First-principles data

ordered Hg0.5Zn0.5S [R3m], P = 2 GPa; PET-MAD-S 1.6+D3(BJ) (machine-learned potential); lowest zone-center optical phonon frequency (negative if imaginary): 26.15 1/cm
SnSi2Ge3 [Imm2], ε = +1% along [001], all other strain components zero; GFN1-xTB (tight binding); lowest zone-center optical phonon frequency (negative if imaginary): 53.35 1/cm
TaO2F [P4/mmm]; PBE (remark: doubtful); me*: 0.53 m_e
ordered GeS0.4Se0.6 [R-3m], same cell size and shape as Sn5S2Se3; PBE (remark: doubtful); hole effective mass mh* harmonically averaged over directions: 0.130 m_e
CuZn2O3 [P6_3mc]; MACE-MPA-0 (machine-learned potential) (remark: without LO-TO splitting); ω_max(Γ): 469 1/cm
MgZnO2 [P-4m2]; HSEsol; calculated minimum direct band gap: 3.581 eV [observed: MgZnO2 (alloy, P63mc): band gap 4.5 eV (film)]
ordered Ta0.25Nb0.75C [R-3m]; r²SCAN; N(E) within ~0.2 eV of EF: 0.350 states/eV per atom
Sr2HfSnO6 [I4/m], under uniaxial strain of -1% in the [110] direction; r²SCAN; strain energy per atom: 1.103 meV atom⁻¹; applied uniaxial stress (σ > 0 for tension): -2.644 GPa
PdCoOSe [R3m]; vdW-DF-C09; enthalpy of formation: -0.37 eV atom⁻¹
YLiOS [P3m1]; PBE (remark: without LO-TO splitting); ω_max(Γ): 485 1/cm
BiSbS3 [Cm]; PBE+D3(BJ); average distance from the S site to its first coordination shell: 2.809 Å
Li2SiO3 [Cmc21], -3.6% biaxial strain in the (001) plane; rev-vdW-DF2; hole effective mass mh* harmonically averaged over directions: 3.079 m_e; strain energy per atom: 13.72 meV atom⁻¹; mean in-plane stress (negative in compression): -6.555 GPa
TiSiC2 [P3m1]; LDA; N(E) within ~0.4 eV of EF: 0.452 states/eV per atom
PdNi3Si2 [P-3m1]; PBE; V/N: 11.9 Å3/atom
L12 Fe3Pt, -2.4% (001) biaxial strain; WC; net magnetic moment μ: 2.09 μB/atom [observed: unstrained Fe3Pt (Cu3Au (L1_2) type, ordered, Pm-3m): saturation moment per atom 2.2 μB (extrapolated to 0 K, magnetization)]
ReVS4 [P-3m1]; PBE+D3(BJ); N(E) within ~0.4 eV of EF: 0.676 states/eV per atom; DOS spin polarization near EF: -6.24 %; maximum local spin moment: 0.547 μB
6H-SiC; PET-MAD-S 1.6 (machine-learned potential); V/N: 10.4 Å3/atom [observed: volume 10.36 Å³/atom (6-layer polytype, diffraction)]
TaSe2 [P6_3/mmc]; PBE+D3(BJ); N(E) within ~0.2 eV of EF: 0.816 states/eV per atom; Drude ħω_p (rms average over x, y and z): 2.833 eV; ħω_p,ab: 3.347 eV; ħω_p,c: 1.296 eV; ρ0λ averaged over transport directions: 17.34 10⁻¹⁶ Ω m²; basal-plane ρλ: 12.39 10⁻¹⁶ Ω m² [observed: plasma energy 0.746 eV (along c, from the spectral weight below 2,000 cm⁻¹, by infrared reflectivity, on a single crystal), plasma energy 0.746 eV (single crystal, along c, polarised reflectivity)]
La2TiBiO6 [R3]; SevenNet-0 (machine-learned potential) (remark: without LO-TO splitting); ω_max(Γ): 580 1/cm
KAlSTe [Pmm2]; PBEsol; V/N: 31.6 Å3/atom
ordered CdSe0.5Te0.5 [R3m], +1.5% (0001) biaxial strain; Stillinger-Weber (force field); V/N: 31.3 Å3/atom
TiMoAlC [P-3m1], P = 4 GPa; r²SCAN; V/N: 13.2 Å3/atom
LaV2BiO6 [R32]; CHGNet 0.3.0 (machine-learned potential); V/N: 12.6 Å3/atom
BaCa2P2 [Cmc2_1]; MACE-MPA-0 (machine-learned potential); G_Hill: 19.98 GPa; polycrystalline Young's modulus (Hill): 51.44 GPa